First-principles data

Ba3Ti2SnO9 (barium titanium tin oxide) [Pmm2], +1.5% [010] uniaxial strain; PBEsol (remark: doubtful); harmonic mean of the directional hole effective masses: 1.164 m0
MgZn2O3 (magnesium zinc oxide) [Cmc21], sheared by +1.5% between the [010] and [100] axes; rigid-ion Morse (force field); energy difference ΔE with respect to the unstrained lattice: 0.276 meV/atom; shearing stress (τ): 0.502 GPa
WMo3Te8 (tungsten molybdenum telluride) [Pmm2], (010) plane strained biaxially by -1%; rVV10; energy difference ΔE with respect to the unstrained lattice: 2.316 meV/atom; average in-plane stress (σxx + σyy)/2 (tensile > 0): -1.416 GPa
calcium nitride fluoride [P-3m1]; PBEsol; conduction-band effective mass: 0.36 m0
germanium monosulfide, 2D sheet, isotropic in-plane strain of +1%; PBE; ionization potential (IP): 5.13 eV
Sn2S3Se [P3m1], sheared by +0.75% between the [11-20] and [1-100] axes; MACE-MPA-0+D3(BJ) (machine-learned potential); energy difference ΔE with respect to the unstrained lattice: 0.168 meV/atom; shearing stress (τ): 0.307 GPa
Ti2SiGe [Pmmm], (100) plane strained biaxially by -1.2%; PBE; lattice constant a: 3.706 angstrom; unit-cell parameter b: 3.745 angstrom; lattice parameter c: 4.393 angstrom; mass density: 5.350 g/cm3; mean nearest-neighbor separation: 2.634 angstrom; shortest Si nearest-neighbour distance: 2.634 angstrom
Mg3Y2As4 (magnesium yttrium arsenide) [P-43m], (001) plane strained biaxially by -0.75%; PBE (remark: without LO-TO splitting); ω_max(Γ): 308 cm^-1
titanium dioxide [P6222]; LDA; computed E_gap: 3.37 eV; vs experiment: TiO2 (anatase, I41/amd): band gap = 3.2 eV (bulk)
Ge2Sc2Se5 [P-3m1]; rev-vdW-DF2; harmonic mean of the directional hole effective masses: 0.730 m0
intermetallic PtNiGa2 [P4/mmm], (001) plane strained biaxially by +1.2%; MACE-MPA-0 (machine-learned potential) (remark: doubtful: it relaxed to a cell whose proportions differ from the given one's by over 8%); volume per atom: 14.0 Å3/atom
L10 FePt [P4/mmm]; PBEsol; mass density: 15.54 g/cm3; mean nearest-neighbor separation: 2.656 angstrom; lattice constant a: 2.687 angstrom; lattice parameter c: 3.712 angstrom; mean bond length between the Pt site and its 12 nearest neighbours: 2.667 angstrom; vs experiment: a = 2.722, c = 3.7 Å (diffraction); FePt (tetraferroplatinum, P4/mmm): density = 15.07 g/cm³